{"formula": "Nb2SrBaO6", "sg": "P4/mmm, no. 123", "case": "at 10 GPa", "xc": "DFT (LDA)", "DOS near EF (about ±0.2 eV) [states/eV per atom]": 0.240}
{"formula": "ZrN", "sg": "P63/mmc, no. 194", "xc": "DFT-r2SCAN", "remark": "without LO-TO splitting", "highest-frequency Γ mode without LO–TO splitting [cm-1]": 459}
{"formula": "Ni2AgLiO4", "sg": "P2/m, no. 10", "xc": "WC", "DOS near EF (about ±0.2 eV) [states/eV per atom]": 0.382, "spin polarisation in the vicinity of the Fermi level [%]": 27.28, "largest atomic spin magnetic moment [Bohr magnetons]": 1.225}
{"formula": "BaB6", "sg": "Pm-3m", "xc": "revPBE+D3(BJ)", "atomic volume [A^3/atom]": 10.8, "measured": "volume 11.11 Å³/atom (diffraction)"}
{"formula": "Ir7Ni", "sg": "C2/m", "xc": "DFT-PBEsol", "shortest Ir–X distance (X in the first shell) [Å]": 2.661, "longest Ir–X distance (X = first-shell neighbor) [Å]": 2.715}
{"formula": "RhVHf2", "sg": "P4/mmm, no. 123", "case": "P4/mmm site ordering, fraction of unlike pairs = 67%", "xc": "DFT-PBEsol", "remark": "doubtful", "total energy with respect to the P4/mmm configuration with 33% unlike-atom pairs [meV atom⁻¹]": 28.57}
{"formula": "Ni3PdSi4", "sg": "Pm, no. 6", "xc": "PET-OMat-S (machine-learned potential)", "lowest zone-center optical phonon frequency (negative if imaginary) [cm-1]": 124.7}
{"formula": "Ti2CaBaO6", "sg": "P4/mmm, no. 123", "xc": "rev-vdW-DF2", "remark": "doubtful", "hole effective mass (harmonic mean over directions) [m₀]": 1.126}